Formula	Space group	Case	Method	Remark	Result	experiment
Pt5Mo	P-62m	-	RPA@PBEsol	doubtful: it includes the strain energy of another functional's geometry	enthalpy of formation -0.2 eV per atom	-
C10H14O4Pt	P-1	+1% (001) biaxial strain	rVV10	-	average volume per atom 9 Å³ per atom	unstrained C10H14O4Pt (P-1): volume = 9.54 Å³/atom (200 K, diffraction)